CaMgNH (I41md), +0.75% biaxial strain in the (100) plane
functional: DFT (LDA)
computed smallest direct gap: 1.501 eV

TaZrSi₂ (#166), +1% equibiaxial strain in (0001)
functional: DFT-PBEsol
lattice constant a: 3.728 Å
lattice constant c: 17.76 Å
density: 7.653 g/cm³
mean distance to the nearest neighbour: 2.589 Å
shortest distance from Zr to its first shell of neighbours: 2.660 Å
longest distance from Zr to its first shell of neighbours: 2.660 Å

BiOI, 2D sheet, +2% uniaxial strain along the shortest lattice vector
functional: RPBE
ionization energy: 6.12 eV

GeSi₃ (#115)
functional: DFT-PBEsol
remark: without LO-TO splitting
top optical phonon: 487 cm-1
observed: Si0.75Ge0.25 (diamond-type random alloy, Fd-3m): highest zone-centre phonon = 502 cm⁻¹ (film, 300 K, Raman scattering)